DFT results

Compound; Symmetry; System; Functional; Remark; Result; observed
As₂S₂Se; R3m; -; r²SCAN+D3(BJ); -; electron band mass 0.22 m_e; -
intermetallic Co₈Al; I4/mmm; -; DFT (PBEsol); -; "average DOS within approximately ±0.2 eV of the Fermi level 0.997 states/eV per atom; spin polarisation near the Fermi level -59.23 %; largest local magnetic moment (spin contribution) 1.442 μB"; -
zinc sulfide; P6₃mc; -; DFT (PBEsol); -; volume 19.2 Å³ per atom; volume = 19.78 Å³/atom (16-layer polytype, diffraction)
manganese aluminum; P4/mmm; -2.25% strain along [001], no Poisson relaxation; DFT (PBEsol); -; "average DOS within approximately ±0.2 eV of the Fermi level 0.540 states/eV per atom; ⟨vF⟩ 4.632 10⁵ m/s; spin polarisation near the Fermi level -40.77 %; largest local magnetic moment (spin contribution) 2.204 μB; E_strain 3.291 meV atom⁻¹; uniaxial stress (tension positive) -3.624 GPa"; unstrained MnAl (τ, P4/mmm): ordered moment = 1.94 μB (for Mn)
ordered Sn₀.₅Si₀.₅O₂; P312; -3% isotropic strain within the (0001) plane; DFT (r2SCAN); -; "hole effective mass (harmonic mean over directions) 1.090 m_e; E_strain 10.12 meV atom⁻¹; mean biaxial stress (tension positive) -2.271 GPa"; -
Ir3PtAl4; R-3m; -; vdW-DF-cx; doubtful: it includes the strain energy of another functional's geometry; formation energy -0.87 eV atom⁻¹; -
Ga₂Al₄P₃Sb₃; P-4m2; -; hybrid DFT (HSE06); -; "length of lattice vector a 4.102 angstrom; length of lattice vector c 17.48 angstrom; density 3.984 g/cm³; avg. NN distance rNN 2.471 angstrom; minimum first-shell coordination distance d_min of Ga 2.433 angstrom; d_max from Ga to its first coordination shell 2.604 angstrom"; -
tantalum niobium molybdenum carbide (TaNb₆MoC₄); P3m1; -; OFR2; -; calculated bandgap 0.00 eV; -
GaAlPSb; P3m1; +3.38% [0001]/[11-20] shear strain; PET-MAD-S 1.6 (machine-learned potential); -; "E_strain 2.435 meV atom⁻¹; shear component of the stress tensor 0.967 GPa"; -
intermetallic Y₄Zn₃Ga; R-3m; pressurized to 1 GPa; DFT (r2SCAN); -; calculated bandgap 0.00 eV; -
antiperovskite tetracobalt nitride; -; pressurized to 8 GPa; DFT (r2SCAN); -; "length of lattice vector a 3.669 angstrom; density 8.399 g/cm³; avg. NN distance rNN 1.986 angstrom; minimum first-shell coordination distance d_min of N 1.834 angstrom; d_max from N to its first coordination shell 1.834 angstrom; dilatation ΔV/V -3.189 %"; Co4N (Pm-3m) at ambient pressure: a = 3.738 Å
intermetallic Ti₂Ni₄ZnAl; P-3m1; -; hybrid DFT (HSE06); -; volume 13.0 Å³ per atom; -